Simulation summary

According to PBE+D3, AlIn3SbP3 [R3m] has a mean electron mass of 0.06 electron masses.

According to DFT-PBE, WMo2 [Fmmm] (+0.75% biaxial strain in the (001) plane) has a theoretical band gap of 0.00 eV.

According to PET-MAD-S 1.6 (machine-learned potential), Hf₄CN₂ [I-4m2] ((100) in-plane biaxial strain of -0.8%) has an energy relative to the unstrained cell of 2.569 meV/atom and a mean in-plane stress, positive in tension of -3.907 GPa.

At the PBEsol+D3 level, ordered CuGa₀.₅Al₀.₅O₂ [P-3m1] ((0001) in-plane biaxial strain of +3%) shows a volume of 10.9 Å³ per atom.

According to DFT-PBEsol, AgCu₇O₄ [C2/m] has a shortest distance from O to its first shell of neighbours of 1.814 Å and a longest distance from O to its first shell of neighbours of 1.848 Å.

At the DFT (LDA) level, AlN [F-43m] shows a volume of 10.3 Å³ per atom. In experiments on AlN (P63mc), the volume is 10.43 Å³/atom (diffraction).

At the DFT-PBE level, Nb₃VSe₈ [P3m1] shows a net moment of 0.08 μB per atom.

At the DFT (LDA) level, Si3Ge5 [P-43m] shows a volume of 21.5 Å³ per atom.

According to DFT-PBE, NaLi2F3 [I4/mmm] has a theoretical smallest direct gap of 7.329 eV.

According to DFT-r2SCAN, Rh2O3 [R-3c] (-0.8% biaxial strain in the (0001) plane) has a lowest optical phonon at the zone centre (negative if imaginary) of 200.0 cm⁻¹.

According to DFT-PBE, tetragonal PbTiO₃ [P4mm] (ε_[110] = +0.8%, uniaxial) has a theoretical smallest direct gap of 2.136 eV.

According to PET-MAD-S 1.6 (machine-learned potential), CuAlMo₂Se₈ [P2] has a volume of 20.6 Å³ per atom.